Computed values

Within PBEsol, ordered Ga0.8Al0.2As0.2P0.8 in Imm2 (sheared by +6.75% between the [100] and [010] axes) is found to have a computed direct gap E_g,dir of 1.172 eV.
Within HSE06, Zn3SnHg2S6 in P1 (uniaxial strain ∥ [100]: -1.2%) is found to have a computed direct gap E_g,dir of 1.953 eV, a strain energy of 0.473 meV per atom and an applied uniaxial stress (σ > 0 for tension) of -0.529 GPa.
Within HSE12, ordered AlAs0.2Sb0.8 in I-4 is found to have a computed direct gap E_g,dir of 2.476 eV.
When WSSe (alloy, P63/mmc) is measured, the optical gap is 1.77 eV (1 layer, micro-photoluminescence peak). WSSe in P3m1 (-0.75% biaxial strain in the (0001) plane) was studied in rev-vdW-DF2, where its computed direct gap E_g,dir equals 0.844 eV.
Within evGW@r2SCAN, CaS2C2O6F6 in R-3 is found to have a computed direct gap E_g,dir of 11.47 eV.
Within r²SCAN, C4H12I4N2 in P-1 (at 8 GPa) is found to have a computed direct gap E_g,dir of 1.788 eV.
Nb2MoO8 in Cmm2 ((001) biaxial strain, ε_∥ = +3%, ε_⊥ = 0) was studied in HSE06, where its computed direct gap E_g,dir equals 2.852 eV and its average in-plane stress (σ_xx + σ_yy)/2 (tensile > 0) equals 14.21 GPa.
GaB4AsSb4 in R3m was studied in HSE06, where its computed direct gap E_g,dir equals 1.886 eV.
BiAsOS2 in P4/nmm (in the BiSbOS2 lattice) was studied in HSE06+D3(BJ), where its computed direct gap E_g,dir equals 0.991 eV.
Within r2SCAN+D3(BJ), ordered WSSe0.5Te0.5 in P3m1 ((0001) biaxial strain, ε_∥ = -3%, ε_⊥ = 0) is found to have a computed direct gap E_g,dir of 1.486 eV.
Within GW (G₀W₀@r2SCAN), Ba2BiBr in R-3m (in the Ba2BiI lattice) is found to have a computed direct gap E_g,dir of 1.932 eV.
Within sX-LDA, RhPS in Pmn21 is found to have a computed direct gap E_g,dir of 1.566 eV.